Computed values

At the PBEsol level, HgIn₂Se₃Te (space group No. 8) shows a GH of 15.17 GPa, a Hill Young's modulus EH of 39.31 GPa, a frequency of the highest optical mode at Γ in the computed cell of 201.0 cm^-1, an enthalpy of mixing ΔH_mix from the P4̄2m end members HgIn₂Se₄ and HgIn₂Te₄ of 3.974 meV atom⁻¹, a VRH Poisson's ratio of 0.296 and a polycrystalline P-wave velocity of 2.884 km/s.

According to PET-MAD-S 1.6 (machine-learned potential), L12 Ag₃In (+3.38% [001]/[110] shear strain) has a ΔE vs. the undeformed cell of 2.109 meV atom⁻¹ and a τ_shear of 1.070 GPa.

According to r2SCAN, wurtzite AlN (space group No. 186) (-1% axial strain in the [0001] direction) has a cell parameter a of 3.113 Å, a lattice parameter c of 4.929 Å, a mass per unit volume of 3.291 g/cm³, an average nearest-neighbor distance of 1.886 Å, a shortest N–neighbor distance in the first coordination shell of 1.886 Å and a longest N–X distance (X = first-shell neighbor) of 1.892 Å. Experiment gives unstrained AlN (P63mc) a = 3.11, c = 4.98 Å (bulk) and a density of 3.25 g/cm³ (ceramic).

At the r2SCAN level, Ag2SbAlTe4 (space group I-4) shows a me* of 0.54 mₑ.

At the PET-OMAD-S (machine-learned potential) level, PtTa₂W (space group No. 123) (with the lattice vectors of WMo₂Pt) shows an elastic constant C44 of 154.5 GPa and a VRH Poisson's ratio of 0.426.

According to PBEsol, Li₂MgN₂Zn (space group No. 160) has a ΘD (elastic) of 743.3 K.

According to PBEsol, Al₂INaS₃ (space group No. 8) (-2.25% (001) biaxial strain, out-of-plane dimension fixed) has a lowest zone-center optical phonon frequency (negative if imaginary) of 36.82 cm^-1, an orientationally averaged electronic relative permittivity εr,∞ of 4.194 and a mean long-wavelength refractive index of 2.048.

According to PET-MAD-S 1.6 (machine-learned potential), Ag2CuAl3 (space group P3m1) (remark: without LO-TO splitting) has a highest phonon wavenumber at q = 0 (without LO–TO splitting) of 343 cm^-1.

According to vdW-DF2, AgCNO (space group No. 63) (remark: doubtful: it relaxed to a cell whose proportions differ from the given one's by over 8%) has a volume per atom of 16.8 A^3/atom.

At the PBEsol level, C₃Ge₂Zr (space group No. 44) shows a mh* (harmonic average over directions) of 0.667 mₑ, a GH of 53.49 GPa, a Hill Young's modulus EH of 144.4 GPa, a VRH Poisson's ratio of 0.350 and a polycrystalline P-wave velocity of 6.403 km/s.

At the LDA level, Sc2RuIr (space group P4/mmm) (on the lattice of Sc2RuNi) shows a mean Fermi speed of 7.218 10⁵ m/s.

According to r2SCAN+rVV10, Sn2Se3Te (space group P3m1) has a formation enthalpy of -0.35 eV/atom.

At the r2SCAN level, W2AlC (space group Cm) shows a volume per atom of 13.0 A^3/atom.

At the HSE06 level, AlAs₈In₇ (space group No. 216) shows a calculated band gap of 0.69 eV.

At the PBEsol level, Au₃Nb (space group No. 59) shows a calculated band gap of 0.00 eV.

According to SCAN+rVV10, C₄Nb₃Ti (space group No. 221) has an average DOS within approximately ±0.2 eV of the Fermi level of 0.314 states/eV per atom.

At the r2SCAN level, AgBiO₃ (space group No. 12) shows a volume per atom of 15.3 A^3/atom. Experimentally, AgBiO3 (R-3) has a volume of 14.81 Å³/atom (diffraction).

According to optB88-vdW, Mo₃N₄Ru (space group No. 164) has a volume per atom of 10.2 A^3/atom.

At the r2SCAN level, O₅SeTi₆ (space group No. 189) (-1% equibiaxial strain in (101̄0)) shows a (101̄0) out-of-plane strain of 0.719 %.

At the r2SCAN level, Ir₅Mo (space group No. 65) shows a volume per atom of 14.4 A^3/atom.

According to PBEsol, Nb4AsP3 (space group Pmm2) has a volume per atom of 16.0 A^3/atom.

According to r2SCAN+D3(BJ)-ATM, Si2N2O (space group Cmc21) (-0.8% biaxial strain in the (100) plane) has a volume per atom of 11.6 A^3/atom. As measured, unstrained Si2N2O (Cmc21) has a volume of 11.70 Å³/atom (diffraction).

According to PBEsol, Bi₂CuLa (space group No. 129) has a volume per atom of 25.7 A^3/atom.

According to PET-OMat-S+D3(BJ) (machine-learned potential), Cu₃K₃P₂ (space group No. 166) has a volume per atom of 22.0 A^3/atom. When it is measured, the volume is 23.53 Å³/atom (diffraction).

According to PBEsol, BaSn₂Te₃ (space group No. 164) has a me* of 0.17 mₑ.

At the GW (G₀W₀@PBE) level, S₃TeZn₄ (space group No. 186) shows a calculated band gap of 2.66 eV.

According to PBEsol, Mg3CdSSeTe2 (space group Cm) (at 4 GPa) has an εs of 8.0.

At the WC level, Mg4VO5 (space group I4/m) (remark: not the ground state) shows a largest local magnetic moment (spin contribution) of 2.123 μ_B.

At the OFR2 level, SbTe₅ (space group No. 10) shows a volume per atom of 31.8 A^3/atom.

According to r2SCAN+SOC, AgCdIn₂Sr₂ (space group No. 8) has an average DOS within approximately ±0.4 eV of the Fermi level of 0.397 states/eV per atom and an enthalpy of mixing ΔH_mix from the Imm2 end members SrAgIn and SrCdIn of -5.665 meV atom⁻¹.

At the r2SCAN+SOC level, F₅LaSr (space group No. 15) shows a formation enthalpy of -4.33 eV/atom.

At the r2SCAN level, MgCdSi2As4 (space group I-4) (-1.2% uniaxial strain along [110]) shows a ΔE vs. the undeformed cell of 0.894 meV atom⁻¹ and a σ (uniaxial, tension positive) of -1.015 GPa.